Crystal  Symmetry  System  measured  Theory  Remark  Result
SnGeC14  Amm2  -  -  SevenNet-0 (machine-learned potential)  -  lowest q = 0 optical phonon frequency ν_opt (minus sign if imaginary) 162.3 cm-1
indium borate (InBO3)  P2_1/m  on the lattice of LaBO3  -  PBE  doubtful: the gap is so narrow that the bands may be crossed or inverted  calculated minimum vertical band gap 0.339 eV
ordered W0.5Mo0.5O3  P4cc  -0.75% uniaxial strain along [001]  -  SevenNet-0 (machine-learned potential)  -  V/N 14.3 Å³ per atom
NaCl-type lutetium monosulfide  -  -  -  r²SCAN  -  average DOS within approximately ±0.2 eV of the Fermi level 0.405 states/eV per atom; mean magnitude of the group velocity on the Fermi surface 9.601 10⁵ m/s
Ba3HfZrSnO9  Amm2  -  -  SevenNet-l3i5 (machine-learned potential)  -  V/N 15.0 Å³ per atom
CuPt-ordered Ga2PAs  R3m  +1.5% biaxial strain in the (11-20) plane  -  PBEsol  -  strain perpendicular to the (11-20) plane -0.757 %
cubic LaAlO3  Pm-3m  -1.5% biaxial strain in the (001) plane  unstrained LaAlO3 (Pm-3m): volume = 11.08 Å³/atom (diffraction)  PET-OMAD-S (machine-learned potential)  -  V/N 10.7 Å³ per atom
Al2B2N2AsP  P-6m2  -  -  PBE+D3(BJ)  -  a 3.206 Å; unit-cell parameter c 13.04 Å; calculated density 2.997 g/cc; ⟨d_NN⟩ 1.851 Å; d_min(As–first shell) 1.851 Å; maximum first-shell bond length around arsenic 1.851 Å
Pb3ZnSeTe3  R3m  -  -  PBE  -  V/N 40.3 Å³ per atom
Ti4C3N  Pm-3m  on the lattice of Hf4C3N  -  PET-OMAD-S (machine-learned potential)  -  bulk modulus K 112 GPa
α-gallium oxide  R-3c  -  band gap = 5.1 eV (α, corundum)  HSE03  -  calculated electronic band gap 4.66 eV
HfTi2N2O  I4mm  -  -  PBE  -  average DOS within approximately ±0.2 eV of the Fermi level 0.464 states/eV per atom